orthorhombic TaMoO4 in Pbcn was studied in HSE, where its maximum atomic magnetic moment μ_max equals 1.17 μB and its saturation magnetisation μ_0M_s equals 0.00 T. Within r2SCAN+rVV10, monoclinic LiAlSi2N4(010) surface in Pc is found to have an IE (semilocal DFT) of 6.06 eV and an electron affinity Eea calculated with a semilocal XC functional of 0.90 eV. monoclinic CsLa3SnTe3(001) surface in P21/m was studied in r2SCAN+rVV10, where its IP equals 1.02 eV. orthorhombic Fe2Pt3Al in Pmmm was studied in r²SCAN, where its calculated density equals 14.27 g/cm^3, its formation energy ΔEcp relative to the most competing phases equals 20 meV atom⁻¹, its cohesive energy per atom equals 5.57 eV per atom and its density of states at the Fermi level equals 0.38 per eV per atom. Within r2SCAN+rVV10, the (0001) surface of Be4As2O in R-3 is found to have a surface formation energy of 0.53 J/m2. Nb9Rh26Pd9 in Cm was studied in GGA-PBEsol, where its calculated energy band gap equals 0.00 eV. Experiment gives Mg3As2 (Pn-3m) a volume of 22.70 Å³/atom (diffraction). Within r2SCAN+rVV10, tetragonal trimagnesium diarsenide in I-42d is found to have a V/N of 23.6 Å3/atom. Within r²SCAN, rhombohedral Sc2GeSe in R-3m is found to have a modulus of rigidity of 50 GPa and a modulus of elasticity of 125 GPa. orthorhombic MgCdPN3(010) surface in Pna21 was studied in r²SCAN, where its surface formation energy equals 1.32 J/m2. tetragonal Cs2LiCuTe2 in P-4m2 was studied in HSE06+D3, where its formation energy per atom equals -0.97 eV per atom. scheelite-type lead molybdenum oxide was studied in the study of doping limits (r2SCAN, against HSE06's band edges), where its n-type doping limit below the conduction band minimum equals 0.29 eV. Within r²SCAN, the H interstitial in tetragonal tungsten hemiboride in I4/m is found to have a H–host binding energy for a single guest atom of -0.73 eV, a volume occupied by a single inserted H atom of 2.5 Å³ and a H-induced change in net cell magnetic moment (one atom added) of 0.00 μB. rhombohedral BaNbF6 in R-3 was studied in r²SCAN, where its V/N equals 14.7 Å3/atom. monoclinic SnSiSeS in P21/m was studied in HSE, where its calculated Eg^dir equals 1.31 eV and its calculated band-gap energy (incl. SOC) equals 0.88 eV. The (110) surface of TaW2Mo in Fm-3m was studied in r²SCAN, where its surface formation energy equals 3.26 J/m2. Within r2SCAN+rVV10, rhombohedral SrMgSbCl in R-3m is found to have a formation energy per atom of -1.67 eV per atom.